Computed values

Compound; Symmetry; Case; experimental value; Theory; Remark; Result
ThNi5; P6/mmm; -; -; DFT-PBEsol; -; "electronic density of states near the Fermi level (within about 0.2 eV) 1.071 states/eV per atom; spin polarization near the Fermi level -23.84 %; max. atomic spin moment ms 0.258 μB"
AlGaIn4Sb6; Cm; -; -; PET-MAD-S 1.6 (machine-learned potential); -; Debye temperature ΘD from the average sound velocity 214.3 K
ordered W0.5Mo0.5S2; P-6m2; (0001) in-plane biaxial strain of +0.5%; -; PBE+D3(BJ); -; static dielectric constant 12.3
AuInO; Cmme; -; -; LAK; -; electronic density of states near the Fermi level (within about 0.2 eV) 0.060 states/eV per atom
cubic Laves phase LaAl2; -; -; formation enthalpy -36 kcal/mol (298 K); PET-OMAD-S (machine-learned potential); -; formation enthalpy -0.45 eV per atom
MoW2Si6; C222; uniaxial strain ε = +0.8% along [100]; -; DFT-PBE; -; V/N 13.7 Å3/atom
SrPd2AsBi; I4mm; -; -; DFT (LDA); -; electronic density of states near the Fermi level (within about 0.2 eV) 0.427 states/eV per atom
ZrGeSi2O8; C2; C2 ordered phase, 50% dissimilar pairs; -; DFT-PBE; doubtful: it includes the strain energy of another functional's geometry; formation enthalpy -2.59 eV per atom
ZnPbTe2; P-4m2; -; -; DFT-PBE; without LO-TO splitting; highest Γ-point phonon frequency 151 1/cm
CoRh; R-3m; -; -; rSCAN; -; "electronic density of states near the Fermi level (within about 0.2 eV) 1.068 states/eV per atom; Fermi velocity averaged over the Fermi surface 4.096 10⁵ m/s; spin polarization near the Fermi level -62.69 %; max. atomic spin moment ms 2.176 μB"
Sb2WO6; Aea2; (010) in-plane biaxial strain of -1%; unstrained Sb2WO6 (P-1): volume 14.04 Å³/atom (295 K, diffraction); PET-OMat-S (machine-learned potential); doubtful: it relaxed to a cell whose proportions differ from the given one's by over 8%; V/N 14.3 Å3/atom
ZrSi4C3Ge2; P3m1; -; -; DFT (LDA); doubtful: it includes the strain energy of another functional's geometry; formation enthalpy 0.05 eV per atom
NiPt; R-3m; +2% biaxial strain in the (0001) plane, other dimensions held; unstrained Ni0.5Pt0.5 (alloy, Fm-3m): ordered moment 0.28 μB (for Ni, magnetic diffuse neutron scattering); DFT (LDA); -; "electronic density of states near the Fermi level (within about 0.2 eV) 1.706 states/eV per atom; Fermi velocity averaged over the Fermi surface 2.950 10⁵ m/s; spin polarization near the Fermi level -66.97 %; max. atomic spin moment ms 0.780 μB"
Mo3SSe5; -; 2D sheet; -; DFT (r2SCAN); doubtful; electron affinity (EA) 3.97 eV
Mo2VN3; P-6; -; -; PET-OMat-S (machine-learned potential); -; "G_Hill 90.74 GPa; VRH Young's modulus 246.6 GPa; elastic modulus C11 397.5 GPa; elastic modulus C12 272.2 GPa; elastic modulus C13 176.9 GPa; elastic modulus C33 583.2 GPa"
PdPt3Ge2Si2; Pm; (010) in-plane biaxial strain of -0.75%; -; DFT (r2SCAN); -; "distance from Pt to its farthest first-shell neighbor 3.094 Å; εzz (z normal to the (010) plane) 0.837 %"
CuPt-ordered In0.5Ga0.5P; -; (10-10) in-plane biaxial strain of -1.2%; unstrained In0.5Ga0.5P (CuPt-ordered, R3m): band gap 1.85 eV (298 K, ordered alloy, smallest gap observed); HSE06@PBE; -; calculated band gap 1.26 eV
yttrium niobate; Imm2; -; YNbO4 (M fergusonite (monoclinic), C2/c): highest zone-centre phonon 832 cm⁻¹ (Raman-active modes only, Raman spectroscopy); SevenNet-0 (machine-learned potential); without LO-TO splitting; highest Γ-point phonon frequency 849 1/cm
Be5CoO6; Cm; -; -; DFT (r2SCAN); not the ground state; max. atomic spin moment ms 2.319 μB
Li2BiNbO6; R-3; +1% biaxial strain in the (0001) plane; -; PW91; -; calculated band gap 1.23 eV
ottemannite tin sesquisulfide; Pnma; +2.25% [010]/[001] shear strain; -; DFT-PBE; -; directionally averaged hole effective mass (harmonic mean) 0.704 m₀
Cu2ZnSnS4; I-4; -; volume 20.02 Å³/atom (293 K, diffraction); PET-OMat-S+D3(BJ) (machine-learned potential); -; V/N 19.5 Å3/atom
Ni2Cu3; C2/m; -4.5% biaxial strain in the (001) plane, other dimensions held; -; DFT (LDA); -; "E_strained − E_unstrained 79.28 meV per atom; average in-plane stress (tensile positive) -30.15 GPa"
Pb2CGe; R3m; -; -; PET-OMat-S (machine-learned potential); -; formation enthalpy 0.98 eV per atom
ZnMn2CdTe4; R3m; uniaxial strain ε = +1.6% along [11-20]; -; DFT-PBE; doubtful: the gap is so narrow that the bands may be inverted; CBM effective mass 0.78 m₀
Au2InAlSb4; P222; -; -; optB88-vdW; -; formation enthalpy 0.11 eV per atom
Ir2P; Fm-3m; -; -; DFT-PBEsol; -; "electronic density of states near the Fermi level (within about 0.2 eV) 0.312 states/eV per atom; Fermi velocity averaged over the Fermi surface 9.656 10⁵ m/s"
Al2Ga2N3P; Pm; -; -; DFT-PBEsol; -; V/N 12.8 Å3/atom
AlInCdSe4; -; 2D sheet, fixed CdInAlS4 cell; -; DFT-PBE; -; "mean nearest-neighbour distance 2.504 Å; z_max − z_min of the atomic positions 10.44 Å; average first-shell bond length around the Se site 2.583 Å"
Rb2TeI6; Fm-3m; -; -; DFT-PBEsol; -; formation enthalpy -0.99 eV per atom
ordered Si2.5Ge0.5N4; Cc; -; -; DFT (r2SCAN); -; V/N 10.7 Å3/atom
AuLi2P; P63/mmc; -; -; DFT (r2SCAN); -; lowest zone-center optical phonon frequency (negative if imaginary) 34.85 1/cm